Simulation summary

Föppl-structure lithium peroxide, +0.5% axial strain in the [11-20] direction
functional: r²SCAN
theoretical band gap: 2.7 eV
lab value: unstrained LiO (P63/mmc): optical gap = 3.0 eV (powder, 295 K, UV/Vis diffuse reflectance)

trigonal Sn3C2Ge in P3m1
functional: PET-MAD-S 1.6 (machine-learned potential)
formation energy: 0.7 eV atom⁻¹

trigonal Te in P3121
functional: LDA
average volume per atom: 31 Å^3/atom
lab value: volume = 33.99 Å³/atom (diffraction)

YNbO4 in P-4m2, at 5 GPa
functional: PET-OMAD-S (machine-learned potential)
average volume per atom: 11 Å^3/atom
lab value: YNbO4 (C2/c) at ambient pressure: volume = 12.36 Å³/atom (diffraction)

trigonal GaAl2PAs2 in P3m1, +0.75% axial strain in the [0001] direction
functional: GW (G0W0@PBE)
theoretical lowest direct bandgap: 1.813 eV

L12 scandium trialuminide
functional: LDA
DOS near EF (about ±0.2 eV): 0.316 states/eV per atom
mean Fermi velocity ⟨vF⟩: 7.329 10⁵ m/s

Ag3Al5 in P4/mmm, +1% biaxial strain in the (001) plane
functional: r²SCAN
DOS near EF (about ±0.2 eV): 0.326 states/eV per atom
E(ε) − E(0): 2.086 meV/atom
average of the two in-plane principal stresses (tension taken as positive): 1.972 GPa

trigonal CaMn2Sb2 in P-3m1, pressurized to 6 GPa
functional: PBE
largest atomic spin magnetic moment: 3.596 Bohr magnetons
lab value: CaMn2Sb2 (trigonal CaAl2Si2-type, P-3m1) at ambient pressure: ordered moment = 2.8 μB (for Mn, neutron diffraction)

orthorhombic SnGeO4 in Cmmm
functional: LAK
average volume per atom: 11 Å^3/atom

fcc palladium
functional: optB88-vdW
average volume per atom: 15 Å^3/atom
lab value: volume = 14.75 Å³/atom (diffraction)

tetragonal Na2Hf2O5 in P4/mmm
functional: PBE
unit cell dimension a: 3.996 Å
lattice parameter c: 8.126 Å
density: 6.179 g/cm3
average nearest-neighbor distance ⟨dNN⟩: 2.174 Å

orthorhombic VHf2TaO8 in Cmm2
functional: r²SCAN
largest atomic spin magnetic moment: 1.830 Bohr magnetons

monoclinic titanium trisulfide (TiS3) in P21/m, biaxially strained by -0.75% in the (001) plane
functional: GFN1-xTB (tight binding)
theoretical band gap: 0.5 eV
lab value: unstrained TiS3 (P21/m): band gap = 1.3 eV

CsCl-type MnPd
functional: PBEsol
remark: not the ground state
theoretical band gap: 0.0 eV
lab value: MnPd (P4/mmm): band gap = 0 eV (metallic, no gap)

ZrSi2 in Fddd, +3% biaxial strain in the (001) plane
functional: PBEsol
unit cell dimension a: 5.215 Å
b: 8.846 Å
lattice parameter c: 8.850 Å
density: 4.796 g/cm3
average nearest-neighbor distance ⟨dNN⟩: 2.649 Å
smallest first-neighbour distance of zirconium: 2.702 Å
lab value: unstrained ZrSi2 (C49, Cmcm): density = 4.9 g/cm³ (x-ray)

rhombohedral Sb3As in R-3m, biaxially strained by +1.5% in the (0001) plane
functional: LDA
average volume per atom: 28 Å^3/atom

HfTiO4 in Pc, -0.8% biaxial strain in the (001) plane
functional: PBEsol
remark: without LO-TO splitting
maximum zone-center phonon frequency (no LO-TO splitting): 781 cm⁻¹

tetragonal Sc2GaN3 in P4/mmm
functional: PBEsol
arithmetic mean of the Voigt and Reuss shear moduli: 148.7 GPa
Young's modulus (Voigt–Reuss–Hill average): 361.1 GPa
C11: 426.4 GPa
C12: 73.89 GPa
C13: 130.0 GPa

rhombohedral MgZnSn2O6 in R3
functional: PBEsol
theoretical band gap: 2.0 eV

trigonal chromium diselenide (CrSe2) in P-3m1
functional: optB88-vdW
DOS near EF (about ±0.2 eV): 0.589 states/eV per atom
mean Fermi velocity ⟨vF⟩: 3.756 10⁵ m/s
spin polarization near EF: 63.34 %
largest atomic spin magnetic moment: 2.576 Bohr magnetons

hexagonal TeSbBr in P-6m2
functional: rev-vdW-DF2
DOS near EF (about ±0.2 eV): 0.678 states/eV per atom

tetragonal nickel titanium (TiNi) in P4/nmm, biaxially strained by +3% in the (001) plane
functional: PET-OMAD-S (machine-learned potential)
E(ε) − E(0): 14.72 meV/atom
average of the two in-plane principal stresses (tension taken as positive): 5.794 GPa

cubic zirconium monocarbide (ZrC) in F-43m, using the SnC cell parameters
functional: r²SCAN0
theoretical lowest direct bandgap: 1.649 eV

rhombohedral CuGaOTe in R3m, pressurized to 2 GPa
functional: rSCAN
remark: doubtful
mean Fermi velocity ⟨vF⟩: 6.209 10⁵ m/s

NbSe2, sheet, +0.75% biaxial strain in its plane
functional: r²SCAN
DOS near EF (about ±0.2 eV): 0.916 states/eV per atom
E(ε) − E(0): 1.464 meV/atom
avg. in-plane σ2D (tension > 0): 0.940 N/m

hexagonal bismuth phosphide (BiP) in P-6m2
functional: r²SCAN
average volume per atom: 25 Å^3/atom

tetragonal Na2MnCoAs2 in P-4m2
functional: PBE
remark: doubtful
DOS near EF (about ±0.2 eV): 0.642 states/eV per atom
spin polarization near EF: -2.70 %
largest atomic spin magnetic moment: 2.329 Bohr magnetons

Hf2SnS3Se3, nanosheet, biaxially strained in plane by +3%
functional: r²SCAN
theoretical lowest direct bandgap: 1.164 eV

trigonal Zn2SeTe in P3m1, biaxially strained by +3% in the (0001) plane
functional: PBEsol
unit cell dimension a: 4.250 Å
lattice parameter c: 6.670 Å
density: 5.368 g/cm3
average nearest-neighbor distance ⟨dNN⟩: 2.515 Å
smallest first-neighbour distance of tellurium: 2.616 Å
largest Te–ligand distance in the first coordination shell: 2.631 Å

tetragonal BaSrF4 in P4/mmm
functional: PBE
low-frequency dielectric constant: 9

WMoSe4, nanosheet
functional: r²SCAN
E_vac − E_CBM: 3.9 eV

hexagonal AlB3N4 in P-6m2, pressurized to 4 GPa
functional: r²SCAN
DOS near EF (about ±0.4 eV): 0.149 states/eV per atom